Simulation summary

LaPd$_2$P$_2$ [I4/mmm]
functional: DFT-PBEsol
volume: 17 Å³/atom

SbTe2 [C2/m]
functional: r2SCAN+rVV10
volume: 35 Å³/atom

Zr$_3$Rh [Cmcm]
functional: DFT-r2SCAN
volume: 21 Å³/atom

RbAlSe$_2$ [C2/c]
functional: r2SCAN+rVV10
volume: 31 Å³/atom

NiWO$_4$ [P2/c]
functional: r2SCAN+rVV10
volume: 10 Å³/atom
experiment: volume 10.65 Å³/atom (diffraction)

HoPd3Au3Hg [R-3m]
functional: vdW-DF3-opt2
volume: 18 Å³/atom

Y$_3$Pd$_4$Si$_4$ [Immm]
functional: DFT-r2SCAN
volume: 18 Å³/atom

AgScSe$_2$ [Pnma]
functional: r2SCAN+rVV10
volume: 21 Å³/atom